Calculated properties

[LDA] Ga2AlNAs2 (space group I-4m2), (100) surface, 3.7 Å film: electron affinity χ = 4.52 eV
[HSE06+D4] LiOH (space group P4/nmm), sheet, 4 layers: electron affinity χ = 0.72 eV
[LDA] tetragonal Al3NAs2 (space group I-4m2), (100) facet, slab thickness = 9.4 Å: electron affinity χ = 4.49 eV
[HSE06@PBE] tetragonal Bi2O2Se (bismuth oxyselenide) (space group I4/mmm), (101) facet, slab thickness = 11.1 Å: electron affinity χ = 2.97 eV
[HSE06@PBE] SiO2 (space group P21), (100) surface, 13.1 Å film: electron affinity χ = 4.15 eV; vs measured: SiO2 (amorphous): electron affinity = 0.9 eV (298 K)
[PBEsol] rock-salt tin monoselenide (space group Fm-3m), (110) facet, slab thickness = 8.4 Å: electron affinity χ = 3.92 eV; vs measured: SnSe (orthorhombic (GeS-type, Pnma)): electron affinity = 4.03 eV ((100) face, photoemission plus optical absorption)
[revPBE] monoclinic gallium(III) oxide, (001) facet, slab thickness = 11.3 Å: electron affinity χ = 5.53 eV; vs measured: Ga2O3 (C2/m): electron affinity = 4 eV (approximate)
[HSE06@PBE] zinc-blende GaP (space group F-43m), (110) surface, 7.8 Å film: electron affinity χ = 3.86 eV; vs measured: electron affinity = 3.45 eV (single crystal, (110) face, cleaved surface, approximate preliminary value, photoemission)
[WC] rock-salt magnesia, (001) facet, slab thickness = 10.5 Å: electron affinity χ = 1.50 eV; vs measured: MgO (rocksalt, Fm-3m): electron affinity = 0.85 eV (300 K)
[PBE] monoclinic Al4GeO8 (space group C2/m), (001) facet, slab thickness = 22.8 Å: electron affinity χ = 4.63 eV
[PBE0@PBE] orthorhombic ordered ZnS0.8Se0.2 (space group Imm2), (100) facet, slab thickness = 5.7 Å: electron affinity χ = 3.02 eV
[PBE] InBiSe3, ultrathin sheet: electron affinity χ = 5.10 eV
[r²SCAN+rVV10] cubic LuN (lutetium mononitride) (space group Fm-3m), (110) facet, slab thickness = 10.1 Å: electron affinity χ = 2.28 eV
[PBEsol] orthorhombic SnS (tin(II) sulfide) (space group Pnma), (010) facet, slab thickness = 4.0 Å: electron affinity χ = 3.99 eV; vs measured: SnS (Pnma): electron affinity = 3.65 eV (single crystal, 300 K, XPS and IPES)
[HSE06@PBE] ordered Cd0.5Hg0.5Br2, ultrathin sheet: electron affinity χ = 4.61 eV
[PBEsol+D3(BJ)] BeZnSe2 (space group I-42d), (110) surface, 7.8 Å film: electron affinity χ = 3.27 eV
[HSE06] rhombohedral MgGeBr6 (space group R3), ultrathin sheet, 2L: electron affinity χ = 5.39 eV
[HSE06] rhombohedral ordered In0.5Ga0.5Sb0.5As0.5 (space group R3m), (11-20) facet, slab thickness = 10.8 Å: electron affinity χ = 3.83 eV
[PBEsol] monoclinic AlIn2Cu3O6 (space group C2/m), (100) facet, slab thickness = 14.1 Å: electron affinity χ = 5.55 eV
[LDA+U] rhombohedral ZnGeN2 (zinc germanium nitride) (space group R3m), (11-20) facet, slab thickness = 6.4 Å: electron affinity χ = 5.30 eV
[PBE+D2] AgCuF4 (space group P21/c), sheet, 2 layers: electron affinity χ = 6.85 eV
[HSE06@PBE] hexagonal WS2 (tungsten disulphide) (space group P6_3/mmc), ultrathin sheet, 3L: electron affinity χ = 3.70 eV; vs measured: WS2 (R3m): electron affinity = 3.62 eV (film, 1 layer, inverse photoemission with UPS)
[HSE06@PBE] rhombohedral MgSiN2 (magnesium silicon nitride) (space group R3m), (11-20) facet, slab thickness = 6.2 Å: electron affinity χ = 2.95 eV
[WC] orthorhombic ordered In0.5Ga0.5S (space group Pmn2_1), (100) facet, slab thickness = 9.4 Å: electron affinity χ = 4.38 eV